Ta2VFe (P4/mmm) / RPA@PBEsol (remark: doubtful: it includes the strain energy of another functional's geometry) / formation energy: -0.09 eV/atom
monoclinic CrFeIr2 (P2/m), 2/2 superlattice / DFT-LDA / net magnetic moment: 0.09 μB/atom
Ta2RhAuCo2Cd2 (P-4m2), 2 + 2 superlattice / PBEsol+DMFT / largest lasting moment of a d shell in the paramagnet: 0.802 μB / largest instantaneous moment of a d shell: 1.544 μB / mass enhancement of the quasiparticles: 1.907
orthorhombic In8S2SeTe (Pmm2), 1/1 superlattice / DFT (PBEsol) (remark: doubtful) / density of states within about 0.4 eV of the Fermi level: 0.286 states/eV per atom
Pd2AlCu (Pmma), 2 + 2 superlattice / DFT (PBEsol) / density of states within about 0.4 eV of the Fermi level: 0.273 states/eV per atom / shear modulus (Hill average): 65.30 GPa / Young's modulus (Hill average): 174.7 GPa / Poisson's ratio (Hill average): 0.338 / longitudinal speed of sound in a polycrystal: 5.333 km/s / transverse speed of sound in a polycrystal: 2.640 km/s
tetragonal NiPtZn6 (P4/nmm), 2/2 superlattice / DFT (PBEsol) / density of states within about 0.4 eV of the Fermi level: 0.264 states/eV per atom
cubic AlCoRuTa (F-43m) / r2SCAN meta-GGA / volume: 14.0 Å³/atom
rhombohedral Mo2Nb3TaTi (R3m), 1/1 superlattice / PET-OMat-S (machine-learned potential) / formation energy: -0.07 eV/atom
AlB2-type chromium diboride / r2SCAN meta-GGA / density of states within about 0.4 eV of the Fermi level: 0.399 states/eV per atom / spin polarisation near the Fermi level: 62.32 % / largest spin moment on one atom: 2.076 μB; vs experiment: ordered moment = 0.5 μB (hexagonal C32 (AlB2-type), single crystal, for Cr, neutron scattering)
orthorhombic CrW3 (Immm) / r2SCAN meta-GGA / formation energy: 0.14 eV/atom
monoclinic As2CCsK (C2/m), 2/2 superlattice / r²SCAN+D3(BJ) / formation energy: -0.11 eV/atom
tetragonal AsPS2U2 (P4/nmm), 2/2 superlattice / DFT-LDA / density of states within about 0.4 eV of the Fermi level: 1.701 states/eV per atom / spin polarisation near the Fermi level: 58.59 % / largest spin moment on one atom: 1.773 μB